First-principles data

Crystal, Symmetry, Functional, Remark, Result, experimental value
PdIn, "Pm-3m, cubic", SCAN, -, formation energy from the elements -0.54 eV atom⁻¹, "formation enthalpy = -122.8 kJ/mol (powder, 320 K, liquid-tin solution calorimetry)"
Ba2ZrS4, "I4/mmm, tetragonal", PBEsol, -, formation energy from the elements -1.98 eV atom⁻¹, -
MoPt2-type VPt2, Immm, r²SCANh, -, a-axis lattice constant 2.733 Å; lattice parameter b 3.834 Å; lattice parameter c 8.330 Å, "a = 2.724 Å (X-ray powder diffraction, on the paper's own axes)"
α-calcium, -, vdW-DF3-opt2, -, incompressibility 17 GPa, bulk modulus = 18.4 GPa (fcc)
skutterudite CeRu4P12, -, PBE0, -, spin moment of cerium 0.92 μB, -
trichromium silicide, "Pm-3n, cubic", rev-vdW-DF2, -, spin moment of chromium 0.00 μB, -
CsCl-type thallium bromide, -, "PET-OMat (a learned potential that was trained on PBE), at its own relaxed structure and not DFT's", -, volume per atom 33.2 Å³ per atom, volume = 31.52 Å³/atom (diffraction)
NiO, Fm-3m, PBEsol, -, a-axis lattice constant 4.120 Å, "a = 4.177 Å (rock salt, 299 K, X-ray diffraction)"
zirconium silicate, "I41/amd, tetragonal", LDA, -, isotropic shear modulus 107 GPa; effective isotropic Young modulus Y 278 GPa; Poisson's ratio (polycrystalline average) 0.304; elastic constant C11 437 GPa; elastic constant C12 74.4 GPa; elastic constant C13 157 GPa, "shear modulus = 109 GPa (zircon, single crystal, 298 K, isotropic average, nonmetamict), Young's modulus = 226 GPa (zircon, ceramic, sintered product), Poisson's ratio = 0.25 (zircon, 298 K), C11 = 423.7 GPa (ultrasonic pulse superposition and phase comparison), C12 = 70.3 GPa (zircon, single crystal, nonmetamict), C13 = 149.5 GPa (zircon, single crystal, nonmetamict)"
cesium silver bismuth bromide, "Fm-3m, cubic", SCAN, without LO-TO splitting, ω_max(Γ) 174 cm⁻¹, "highest zone-centre phonon = 177.3 cm⁻¹ (single crystal, multi-wavelength Raman spectroscopy)"
Ba2CuTeO6, C2/m, LDA, the highest of several in any direction, LO phonon frequency at Γ 681 cm⁻¹, -
TaCl4, C2/m, MS2, -, a-axis lattice constant 12.613 Å; lattice parameter b 6.755 Å; lattice parameter c 8.530 Å; unit cell parameter beta 130.82 deg, "a = 11.898, b = 6.775, c = 8.145 Å (diffraction cell quoted from ICSD 402406, on the paper's own axes)"
GdRh2Si2, "I4/mmm, tetragonal", vdW-DF2, -, longitudinal sound velocity 5.21 km/s; speed of sound (shear) 2.96 km/s; TD 374 K, -
orthorhombic neodymium gallate, -, r2SCAN, the highest polar mode's, TO(Γ) frequency 597 cm⁻¹, -
half-Heusler TiCoSn, -, optB86b-vdW, -, a-axis lattice constant 5.904 Å, a = 6.009 Å (diffraction)
Ba2BiInSe5, "Cmc21, orthorhombic", vdW-DF3-opt2, -, a-axis lattice constant 4.334 Å; lattice parameter b 19.082 Å; lattice parameter c 13.151 Å, "a = 4.328, b = 19.117, c = 13.181 Å (293 K, diffraction, on the paper's own axes)"